Simulation summary

Calculations on Rb2PdF6 (P-3m1) with DFT (PBEsol) (remark: without LO-TO splitting) yield a top optical phonon of 576 cm⁻¹.

Calculations on TiNBr (R-3m) with r²SCAN+D3(BJ) (remark: without LO-TO splitting) yield a top optical phonon of 649 cm⁻¹.

Calculations on BaCu2Te2 (P-3m1) (on the lattice of SrCu2Te2) with r2SCAN meta-GGA (remark: without LO-TO splitting) yield a top optical phonon of 163 cm⁻¹.

Calculations on Zr₂HfS₂Se₄ (P3m1) (+0.75% biaxial strain in the (0001) plane) with PET-OMAD-S+D3(BJ) (machine-learned potential) (remark: without LO-TO splitting) yield a top optical phonon of 324 cm⁻¹.

Calculations on Y3B2 (R-3m) (on the lattice of Y3C2) with r²SCAN+D3(BJ) (remark: without LO-TO splitting) yield a top optical phonon of 489 cm⁻¹.

Calculations on RhZrLu₂ (P4/mmm) (on the lattice of Hf2ZrRh) with DFT (PBEsol) (remark: without LO-TO splitting) yield a top optical phonon of 161 cm⁻¹.

Calculations on double perovskite WZnBa₂O₆ (+3.6% biaxial strain in the (110) plane) with BEEF-vdW (remark: without LO-TO splitting) yield a top optical phonon of 739 cm⁻¹. Experimentally, unstrained WZnBa2O6 (Fm-3m) has a highest zone-centre phonon of 822 cm⁻¹ (powder, Raman).

Calculations on Hg₄Mg₂S₃Se₃ (P2/m) with DFT (PBEsol) (remark: without LO-TO splitting) yield a top optical phonon of 252 cm⁻¹.